Simulation summary

1. rhombohedral AlGaIn2O6 (No. 146), under biaxial strain of +1% in the (0001) plane: RPBE hole mass (harmonic mean over directions) 1.984 m_e, energy relative to the unstrained cell 2.362 meV/atom, mean in-plane stress, positive in tension 3.503 GPa
2. tetragonal Al4P3As (No. 115), under biaxial strain of +1.5% in the (001) plane: GW (G0W0@PBEsol) computed band gap 2.0 eV
3. tetragonal Ni2YSi2 (No. 139): DFT-PBE density of states within about 0.2 eV of the Fermi level 0.607 states/eV per atom
4. NaTlO (P63mc), +1% biaxial strain in the (0001) plane: DFT (LDA) hole mass (harmonic mean over directions) 1.569 m_e
5. hexagonal AlScY2O6 (No. 187): SevenNet-0 (machine-learned potential) (remark: without LO-TO splitting) highest zone-center phonon frequency 815 cm⁻¹
6. trigonal TaGaCGe (No. 156), under biaxial strain of +1% in the (0001) plane: DFT-PBE strain normal to the (0001) plane -0.748 %
7. trigonal gadolinia (No. 164), cell parameters taken from La2O3: DFT-PBE largest spin moment on one atom 6.821 μB
8. 8H-silicon carbide, under biaxial strain of -1.5% in the (0001) plane: CHGNet 0.3.0 (machine-learned potential) volume 10 Å³ per atom [expt.: unstrained SiC (8-layer polytype, P63mc): volume 10.34 Å³/atom (diffraction)]
9. Pt3GeO4 (Cm): DFT (LDA) (remark: doubtful: it includes the strain energy of another functional's geometry) formation energy -0.4 eV per atom
10. monoclinic LuYCl6 (No. 5), +1% [100] uniaxial strain: rev-vdW-DF2 energy relative to the unstrained cell 0.110 meV/atom, uniaxial stress, positive in tension 0.073 GPa
11. orthorhombic GaIn2AsSb2 (No. 44), under biaxial strain of +2.4% in the (010) plane: DFT-r2SCAN (remark: without LO-TO splitting) highest zone-center phonon frequency 215 cm⁻¹
12. spinel magnesium orthogermanate, +2% equibiaxial strain in (110), other strain components zero: DFT-PBEsol mean distance to the nearest neighbour 1.887 Å, shortest distance from O to its first shell of neighbours 1.804 Å, longest distance from O to its first shell of neighbours 1.808 Å
13. Y2CoGa8 (P4/mmm), +2.4% biaxial strain in the (110) plane: DFT (LDA) volume 17 Å³ per atom
14. PbTiO3 (Pm-3m), on the lattice of PbZrO3: DFT-PBEsol shear modulus (Hill average) 54.60 GPa, Young's modulus (Hill average) 134.2 GPa, elastic constant C11 126.6 GPa, elastic constant C12 60.33 GPa, elastic constant C44 76.27 GPa [expt.: unstrained PbTiO3 (P4mm): Young's modulus 81 GPa (298 K); unstrained PbTiO3 (cubic paraelectric, Pm-3m): C11 234 GPa (783 K), C44 62 GPa (783 K)]
15. tetragonal WBa2TeO8 (No. 82): DFT-r2SCAN volume 17 Å³ per atom
16. monoclinic Al2EuBa4Si7 (No. 12): PBE+U computed gap between filled and empty bands at the mesh's k-points, which can be wider than the band gap (0 if under 0.1 eV) 0.00 eV
17. rhombohedral Al4NiPtRu2 (No. 166): revTPSS volume 13 Å³ per atom
18. orthorhombic AlGaInSb3 (No. 44): PET-OMAD-S (machine-learned potential) volume 31 Å³ per atom
19. orthorhombic Pd2AuAgLi2O4 (No. 25), +2% equibiaxial strain in (100), other strain components zero: DFT-PBE (remark: doubtful: the gap is so narrow that the bands may be inverted) mean electron effective mass 0.75 electron masses
20. Ag2In2TeSe3 (Fmm2): DFT-PBEsol formation energy -0.3 eV per atom
21. orthorhombic Ga5NSb4 (No. 44): DFT-PBE density of states within about 0.2 eV of the Fermi level 0.097 states/eV per atom
22. hexagonal TiNbN2Br2 (No. 187): DFT-PBEsol density 5.143 g/cm³, mean distance to the nearest neighbour 2.156 Å, lattice constant a 3.346 Å, lattice constant c 10.95 Å, mean distance from the Ti site to its 6 nearest neighbours 2.565 Å
23. monoclinic SnSi4Ge5 (No. 8): PET-OMat-S (machine-learned potential) (remark: without LO-TO splitting) highest zone-center phonon frequency 389 cm⁻¹
24. half-Heusler CdCuSb: LDA (VWN) density of states within about 0.2 eV of the Fermi level 0.316 states/eV per atom, mean Fermi velocity 8.802 10⁵ m/s